DFT results

* V2Al (space group Cmcm), at 9 GPa: PBEsol calculated band gap 0.00 eV
* Ag2MnSiS3Se (space group Cm): r2SCAN conduction-band effective mass 0.67 m_e
* BaAu3Si (space group I4mm): SevenNet-l3i5 (machine-learned potential) polycrystalline shear modulus in the Voigt-Reuss-Hill approximation 19.37 GPa, E_VRH 52.81 GPa, second-order elastic constant C11 96.84 GPa, second-order elastic constant C12 32.81 GPa, second-order elastic constant C13 58.11 GPa, second-order elastic constant C33 93.28 GPa
* HfVS4 (space group No. 187): rVV10 N(E) within ~0.2 eV of E_F 0.359 states/eV per atom, DOS spin polarization near E_F -41.76 %, polycrystalline shear modulus in the Voigt-Reuss-Hill approximation 19.93 GPa, E_VRH 51.87 GPa, second-order elastic constant C11 143.3 GPa, second-order elastic constant C12 50.07 GPa
* IrLiSe2 (space group No. 164): PET-OMat-S (machine-learned potential) (remark: without LO-TO splitting) highest optical phonon frequency at Γ 292 1/cm
* GeBi2Te4 (space group R-3m): r2SCAN+rVV10 average volume per atom 32.5 Å³/atom; vs measured: volume 29.61 Å³/atom (diffraction)
* Ta4BiIn3O16 (space group No. 1): PBEsol (remark: doubtful) m_h* (harmonic average over directions) 3.444 m_e
* HgTa5 (space group No. 123): HSE06 E_form 0.17 eV/atom
* CaIn2O4 (space group Cmcm): PBEsol (remark: doubtful) m_h* (harmonic average over directions) 1.317 m_e
* NaHfS2 (space group R-3m): r2SCAN ρ_0λ within the basal plane 12.43 10⁻¹⁶ Ω m², c-axis resistivity scaling figure of merit (ρ_0λ) 159.5 10⁻¹⁶ Ω m²
* GaCa3O (space group No. 221), +0.8% biaxial strain in the (001) plane: MACE-MPA-0 (machine-learned potential) average volume per atom 22.4 Å³/atom
* YPdLi4 (space group F-43m): PET-MAD-S 1.6 (machine-learned potential) bulk modulus 40 GPa
* W2Hf3 (space group No. 166), on the lattice of Ta3W2: PBEsol N(E) within ~0.2 eV of E_F 0.908 states/eV per atom
* Cu4AuZr (space group No. 216): HSE06 E_form -0.27 eV/atom
* Sn2AgNi2Pd (space group No. 65), +2.4% biaxial strain in the (100) plane, other dimensions held: r2SCAN+SOC N(E) within ~0.2 eV of E_F 0.520 states/eV per atom, E_strained − E_unstrained 15.67 meV/atom, average in-plane stress (tensile positive) 5.505 GPa
* Ga3AgSr (space group No. 107): HSE06 (remark: doubtful: it includes the strain energy of another functional's geometry) E_form -0.38 eV/atom
* InLaSe3 (space group No. 62): HSE06 calculated band gap 1.61 eV
* dilithium oxide (space group No. 225), -1% uniaxial strain along [001]: PET-MAD-S 1.6 (machine-learned potential) average volume per atom 7.9 Å³/atom; vs measured: unstrained Li2O (Fm-3m): volume 8.23 Å³/atom (diffraction)
* half-Heusler SnPdTi: PBEsol (remark: without LO-TO splitting) highest optical phonon frequency at Γ 221 1/cm
* oxygen (space group No. 63): B1WC calculated band gap 2.40 eV
* Nb2TiN (space group No. 129): LDA N(E) within ~0.2 eV of E_F 0.722 states/eV per atom
* GaAl2Zn6V3 (space group No. 12), -0.75% biaxial strain in the (001) plane: r2SCAN d_max from Al to its first coordination shell 2.697 Å, ε_zz (z normal to the (001) plane) 0.407 %
* HgBa2Te2F2 (space group No. 115): r2SCAN minimum optical phonon frequency ω_min at the Γ point (imaginary modes negative) 38.00 1/cm
* delafossite copper aluminum dioxide (space group No. 166), +1% uniaxial strain along [0001]: HSE06 calculated E_g^dir 4.011 eV
* In4P3Sb (space group No. 38): PET-MAD-S 1.6+D3(BJ) (machine-learned potential) polycrystalline shear modulus in the Voigt-Reuss-Hill approximation 25.78 GPa, E_VRH 67.61 GPa, polycrystalline Poisson's ratio ν (Hill average) 0.311, empirical-model Hv 3.893 GPa, polycrystalline longitudinal sound velocity 4.298 km/s, transverse sound velocity v_t of the polycrystalline aggregate 2.249 km/s
* beta-manganese monoboride, +1% biaxial strain in the (100) plane: PET-OMat-S (machine-learned potential) minimum optical phonon frequency ω_min at the Γ point (imaginary modes negative) 226.4 1/cm
* LiSrP (space group P-6m2), +1.2% biaxial strain in the (11-20) plane: AM05 average volume per atom 22.7 Å³/atom
* TiCoPtGa (space group I-4m2): LDA E_form -0.72 eV/atom
* BiCuSrF (space group No. 129): r2SCAN (remark: without LO-TO splitting) highest optical phonon frequency at Γ 299 1/cm
* GaLuRb2Cl6 (space group No. 148): PBEsol (remark: doubtful: the cell is unstable against strain in DFT) second-order elastic constant C11 29.38 GPa, second-order elastic constant C12 23.18 GPa, second-order elastic constant C13 13.46 GPa, second-order elastic constant C33 19.71 GPa, second-order elastic constant C44 -8.53 GPa
* IrNaK2H6 (space group No. 225): PBEsol ε(0) 8.7
* Ca3CdO4 (space group Pm-3m): r2SCAN ρ 4.542 g cm⁻³, average nearest-neighbour interatomic distance 2.384 Å, a-axis lattice constant 4.769 Å, average distance d_avg from Ca to the 6 nearest atoms 2.384 Å, average distance d_avg from Cd to the 6 nearest atoms 2.384 Å